First-principles data

compound, space group, case, theory, remark, electron band mass [mₑ], experiment
Al1 F6 Ni1 Tl1, #149, "+3.6% biaxial strain in the (0001) plane, other dimensions held", DFT (PBEsol), doubtful, 5.35, -
Nb2 O6 Pd1, #12, -, TASK, doubtful, 1.52, -
Bi2 Cl1 La1 O4, #123, -, TASK, -, 0.34, -
Hf1 O6 Pb2 Zr1, #225, -, HSE06 hybrid DFT, -, 0.28, -
As1 P2 S6 Tl1, #4, -, DFT (PBEsol), -, 0.44, -
Cu1 In1 S2, #166, -, DFT (PBEsol), doubtful, 0.21, Cu1 In1 S2 (I-42d): electron mass 0.16 m_e
CSe2, P42/mnm, at 0.5 GPa, r2SCAN meta-GGA, doubtful, 0.89, -
La2STeH2, P-3m1, -, HSE06 hybrid DFT, -, 0.30, -